crystal, symmetry, system, theory, remark, result, expt.
SnS2, -, "sheet, +4% uniaxial strain along a shortest lattice vector", DFT (PBE), -, calculated smallest direct gap 1.722 eV, -
rock-salt titanium(III) nitride, -, -, DFT (r2SCAN), -, density of electronic states g(E) within roughly 0.2 eV on either side of the Fermi level 0.407 states/eV per atom; Fermi-surface average of vF 7.313 10⁵ m/s, -
AlIn2GaS6, R3, -, HSE06@PBE, -, calculated Eg 1.88 eV, -
ordered K2Te0.75Se0.25, Pm-3m, -, MACE-MPA-0+D3(BJ) (machine-learned potential), -, polycrystalline longitudinal sound velocity 2.855 km s⁻¹; S-wave velocity of the polycrystalline material 1.563 km s⁻¹; Debye temperature derived from elastic moduli 149.7 K, -
MoSn2S6, C2/m, uniaxial [100] strain of +2%, optB88-vdW, -, magnetic moment per atom 0.07 μB/atom, -
PdNiP, P-62m, -, DFT (PBEsol), -, cell volume per atom 12.2 Å^3/atom, -
LiAuF6 (lithium hexafluoroaurate), R-3, (0001) in-plane biaxial strain of -0.8%, DFT (PBEsol), -, strain-induced change in total energy 0.104 meV/atom; half-trace of the in-plane stress tensor (compression negative) -0.199 GPa, -
ordered ZnS0.875Se0.125, P3m1, -, PET-OMat-S (machine-learned potential), -, E_f -0.80 eV atom⁻¹, -
brookite titanium(IV) oxide, -, -, DFT (LDA), -, cell volume per atom 10.4 Å^3/atom, volume 10.72 Å³/atom (diffraction)
Sr3PtCrO6, C2/c, -, PBE+U, -, E_f -2.44 eV atom⁻¹, -
Zr4W3N7, C2/m, -, DFT (PBEsol), -, cell volume per atom 11.1 Å^3/atom, -
Ba3Pb2O7, I4/mmm, -, LAK, doubtful: it includes the strain energy of another functional's geometry, E_f -2.11 eV atom⁻¹, -
In2Al5N7, I-4m2, -, PET-OMat-S (machine-learned potential), -, bulk modulus K 168 GPa, -
ScAg2In, Fm-3m, -, DFT (PBEsol), -, lowest ω_opt(Γ) (< 0 if imaginary) 99.08 cm^-1, -
Cu2GeSnO4, P4mm, on the lattice of Cu2CdSnO4, rev-vdW-DF2, -, mean nearest-neighbour (NN) spacing 2.014 Å; mean distance between the germanium site and the 4 closest atoms 2.143 Å, -
ordered Hf0.75Ti0.25O2, I-42m, uniaxial [110] strain of +1.2%, DFT (PBE), doubtful, effective mass of electrons 2.87 m_0, -
beta-tetraphosphorus pentasulfide, -, uniaxial [001] strain of +1.5%, rev-vdW-DF2, doubtful, reciprocal of the direction-averaged inverse hole effective mass 1.571 m_0, -
ordered Si0.5Ge0.5, C2/m, -, DFT (r2SCAN), -, bulk modulus K 84 GPa, -
BeCo, Pm-3m, -, DFT (PBE), without LO-TO splitting, highest phonon wavenumber at q = 0 (without LO–TO splitting) 525 cm^-1, -
NaBiTe2, I41/amd, -, DFT (r2SCAN), -, calculated smallest direct gap 0.626 eV, -
PtRuNi2Si4, Pm, -, DFT (r2SCAN), -, cell volume per atom 13.2 Å^3/atom, -
MnBO3, R-3c, -, DFT (PBE), -, density of electronic states g(E) within roughly 0.2 eV on either side of the Fermi level 0.256 states/eV per atom; DOS spin polarization near EF 100 %; highest spin magnetic moment among all atomic sites 3.775 μ_B, -
AgCuS (copper silver sulfide), Cmcm, at 10 gigapascals, DFT (LDA), -, cell volume per atom 13.8 Å^3/atom, AgCuS (Cmcm) at ambient pressure: volume 18.00 Å³/atom (diffraction)
CaMnS2, R3m, -, SevenNet-0 (machine-learned potential), not the ground state, bulk modulus K 44 GPa, -